DFT results

HfCuNiAl (F-43m) by r2SCAN → atomic volume 14.2 Å³ per atom
PdAl4Si (P4/mmm) by HSE06 → DOS within ~0.2 eV of EF 0.201 states/eV per atom
In2Ga2AlSb5 (R3m) by PET-OMAD-S (machine-learned potential) → atomic volume 31.0 Å³ per atom
MgPb4Se5 (C2/m) by PBEsol → lowest optical-branch frequency at the BZ center (negative for an imaginary mode) 41.34 cm^-1
Fr2NaGaCl6 (Fm-3m) by r²SCAN+D3(BJ)-ATM → highest Gamma-point phonon wavenumber of the calculated cell 287.4 cm^-1
Ta2Se (P4/nmm) by LDA → atomic volume 18.0 Å³ per atom; vs experiment: volume 18.67 Å³/atom (diffraction)
HfRhNiZn (I-4m2) by r2SCAN → lattice constant a 4.065 Å, unit-cell parameter c 6.977 Å, density ρ 11.68 g cm⁻³, mean nearest-neighbor separation 2.678 Å
CuAl3P2Se2 (P-4m2) by AM05 → mh* (harmonic average over directions) 0.549 m0
MgGe2S2Se (Immm) by PBEsol (remark: doubtful) → average ε∞ 20.52, directionally averaged long-wavelength refractive index 4.530
SnGe4Si (Imm2) by MACE-MPA-0 (machine-learned potential) (remark: without LO-TO splitting) → maximum zone-center phonon frequency (no LO-TO splitting) 329 cm^-1
CaPdO3 (Cmcm) by TASK → calculated bandgap 1.10 eV
Sr2SiF8 (C2/m) by PBEsol → CBM effective mass 0.56 m0
TiRu3RhAl3 (Amm2) by PBEsol → heat of formation -0.82 eV per atom
BaMg6Al2 (P4/mmm) by revTPSS → heat of formation -0.06 eV per atom
BiAsSe3 (R3m), at 2 GPa by sX-LDA → calculated bandgap 0.39 eV
TaZrMn4 (F-43m) by rev-vdW-DF2+SOC → magnetization M 0.44 μB/atom